Calculated properties

## HfTa2Nb2N5 [I4/mmm]
r²SCAN results
computed E_g: 0.00 eV

## Li3Cr2Zn3 [P4mm], +0.5% biaxial strain in the (001) plane
SevenNet-l3i5 (machine-learned potential) results
remark: doubtful: it relaxed to a cell whose proportions differ from the given one's by over 8%
atomic volume: 15.3 Å3/atom

## NaCl-type potassium bromide
r²SCAN results
atomic volume: 36.1 Å3/atom
expt.: volume 35.94 Å³/atom (diffraction)

## Hg4S3Se [P3m1]
Stillinger-Weber (force field) results
atomic volume: 25.8 Å3/atom

## Cs2Na2Sb2O5 [Cm], +2% biaxial strain in the (010) plane
HSE06@PBE results
computed E_g: 3.74 eV

## InAlSb2 [R3m], at 0.5 GPa
MACE-MPA-0 (machine-learned potential) results
lowest zone-center optical phonon frequency (negative if imaginary): 39.75 1/cm

## L10 CoPt [P4/mmm], no spin
LDA results
remark: doubtful: it includes the strain energy of another functional's geometry
ΔE vs. the FM-initialized calculation: 180.0 meV per Co atom

## cubic perovskite rubidium magnesium fluoride [Pm-3m]
SevenNet-0 (machine-learned potential) results
isotropic shear modulus μ (Hill approximation): 37.88 GPa
aggregate Young's modulus Y (VRH): 94.64 GPa
C11: 105.2 GPa
C12: 41.71 GPa
C44: 42.66 GPa
highest Γ-point phonon frequency of the simulation cell: 418.9 1/cm